DFT results

crystal  symmetry  method  E_f [eV atom⁻¹]  experiment
C14H19NO4  P2_1, no. 4  r²SCAN+rVV10  -0.31  -
SrGeS2  Pmc2_1, no. 26  DFT (r2SCAN)  -1.36  -
MgGa5  Cmmm, no. 65  DFT (r2SCAN)  0.03  -
RbNa2BiI6  R3, no. 146  r²SCAN+rVV10  -1.11  -
NiZnSb2  P-3m1, no. 164  DFT (r2SCAN)  -0.13  -
YMg2Cu2  I4/mmm, no. 139  DFT (r2SCAN)  -0.13  -
Rb3Sr2RuO6  C2/m, no. 12  DFT (r2SCAN)  -1.94  -
BaAgMnCl6  P-31c, no. 163  r²SCAN+U+rVV10  -1.61  -
FePdP6  C2/m, no. 12  DFT (r2SCAN)  -0.38  -
Na4SmTm3Te8  R-3m  r²SCAN+rVV10  -1.55  -
Y7Ru2Se2  Imm2, no. 44  DFT (r2SCAN)  -0.92  -
Fe4OF7  Cm, no. 8  r²SCAN+U  -2.40  -
C10H8MnN14  P-1, no. 2  r²SCAN+rVV10  0.19  -
Ba4GeSeBr2  P2/m  r²SCAN+rVV10  -1.80  -
BaSnO3  R-3, no. 148  DFT (r2SCAN)  -2.35  -
CsNb6I11  P6_322, no. 182  r²SCAN+rVV10  -0.72  -
Ni3MnSe6  R3, no. 146  DFT (r2SCAN)  -0.38  -
La8Co2Pt3  C2/m  DFT (r2SCAN)  -0.55  -
LaYIr2Ga4  Amm2  DFT (r2SCAN)  -0.79  -
Hf2WSi2  P4/mbm, no. 127  DFT (r2SCAN)  -0.74  -
Ti2NbCu2Zn2  C2/m  DFT (r2SCAN)  -0.11  -
BaFe2F8  C2  r²SCAN+U  -3.09  -
PtTe2  Pnma, no. 62  r²SCAN+rVV10  -0.34  PtTe2 (P-3m1): formation enthalpy = -81 kJ/mol (powder, 298.15 K, calorimetry)
Ca5Mn3Cl16  Cm  r²SCAN+U+rVV10  -2.29  -